crystal	space group	system	functional	remark	highest Γ-point phonon frequency [1/cm]	observed
trigonal Ca2NH	P-3m1	-	DFT-PBEsol	without LO-TO splitting	757	-
orthorhombic InBPSb	Pmm2	-	DFT-PBEsol	without LO-TO splitting	777	-
post-perovskite MgGeO3	Cmcm	+2% biaxial strain in the (010) plane	DFT-r2SCAN	without LO-TO splitting	714	unstrained MgGeO3 (R-3): highest zone-centre phonon 719 cm⁻¹ (powder, 293 K, Raman spectroscopy)
RbSnH	P21/m	on the lattice of KSnH	DFT-r2SCAN	without LO-TO splitting	1568	-
In5P4Sb	Imm2	-	GFN1-xTB (tight binding)	without LO-TO splitting	344	-
Ti3Ir2Pt	P4/mmm	-2.4% biaxial strain in the (001) plane	PET-OMAD-S (machine-learned potential)	without LO-TO splitting	286	-
trigonal Hf5S3Se5Te2	P3m1	+4.5% biaxial strain in the (0001) plane, other dimensions held	r2SCAN+D3(BJ)	without LO-TO splitting	284	-
triclinic Na2CdZn3AlGaS8	P1	-	DFT-PBEsol	without LO-TO splitting	444	-